[PET-MAD-S 1.6 (machine-learned potential)] tetragonal SrTiPt2Sn intermetallic (I-4m2, no. 119) (remark: without LO-TO splitting): highest phonon wavenumber at q = 0 (without LO–TO splitting) = 221 cm⁻¹
[EAM (force field)] Pt3Ni2Au (P4/mmm), at 2.5 GPa (remark: without LO-TO splitting): highest phonon wavenumber at q = 0 (without LO–TO splitting) = 240 cm⁻¹
[PET-OMat-S (machine-learned potential)] tetragonal Nb5Ru intermetallic (P4/mmm, no. 123) (remark: without LO-TO splitting): highest phonon wavenumber at q = 0 (without LO–TO splitting) = 237 cm⁻¹
[PBEsol] monoclinic Rb2SeBr4I2 (C2/m, no. 12) (remark: without LO-TO splitting): highest phonon wavenumber at q = 0 (without LO–TO splitting) = 213 cm⁻¹
[PET-OMat-S (machine-learned potential)] rhombohedral CdTlSbTe (R3m, no. 160) (remark: without LO-TO splitting): highest phonon wavenumber at q = 0 (without LO–TO splitting) = 140 cm⁻¹
[PBEsol] tetragonal CaZnGa2Al intermetallic (I-4m2, no. 119), -1.5% biaxial strain in the (001) plane (remark: without LO-TO splitting): highest phonon wavenumber at q = 0 (without LO–TO splitting) = 283 cm⁻¹
[MACE-MPA-0 (machine-learned potential)] Fe2CoPd2Ni (P4mm) (remark: without LO-TO splitting): highest phonon wavenumber at q = 0 (without LO–TO splitting) = 228 cm⁻¹
[HSE06] ScTiP2 (P4/mmm) (remark: without LO-TO splitting): highest phonon wavenumber at q = 0 (without LO–TO splitting) = 421 cm⁻¹
[r2SCAN+D3(BJ)] TeAsCl (P63mc), +2.4% uniaxial strain along [1-100], other dimensions held (remark: without LO-TO splitting): highest phonon wavenumber at q = 0 (without LO–TO splitting) = 257 cm⁻¹
[r²SCAN] tetragonal BaMgAl3 intermetallic (I-4m2, no. 119) (remark: without LO-TO splitting): highest phonon wavenumber at q = 0 (without LO–TO splitting) = 310 cm⁻¹
[HISS] cubic MgRhSb (magnesium rhodium antimonide) (F-43m, no. 216) (remark: without LO-TO splitting): highest phonon wavenumber at q = 0 (without LO–TO splitting) = 252 cm⁻¹
[PBEsol] zinc-blende CdTe (remark: without LO-TO splitting): highest phonon wavenumber at q = 0 (without LO–TO splitting) = 141 cm⁻¹; vs experiment: highest zone-centre phonon = 141 cm⁻¹ (Raman scattering)